{"formula": "SnNb3S6", "sg": "P6322", "xc": "r²SCAN", "calculated Eg^SOC [eV]": 0.00}
{"formula": "Ga2Se2S", "sg": "Cc, #9", "case": "at 300 kelvin", "xc": "r²SCAN", "lattice thermal conductivity [W/m-K]": 6.2, "isotopically pure lattice thermal conductivity [W/m-K]": 6.3, "phonon thermal conductivity for a grain size of 100 nm [W/m-K]": 3.3, "phonon thermal diffusivity Dph [mm²/s]": 4.0, "constant-volume volumetric heat capacity ρc_v [MJ/(m³ K)]": 1.57, "heat-capacity-weighted anharmonic linewidth (% of frequency)": 0.91}
{"formula": "Er3Ir3Ga8", "sg": "Immm, #71", "xc": "r²SCAN", "resistivity ρa at T = 300 K [micro-ohm cm]": 52, "ρ (I ∥ b) at 300 K [micro-ohm cm]": 52, "electrical resistivity along the c axis at 300 K [micro-ohm cm]": 120}
{"formula": "chalcopyrite LiGaTe2", "xc": "r2SCAN+rVV10", "remark": "without LO-TO splitting", "top zone-centre optical mode [1/cm]": 324, "measured": "highest zone-centre phonon = 340 cm⁻¹ (Raman and infrared spectra)"}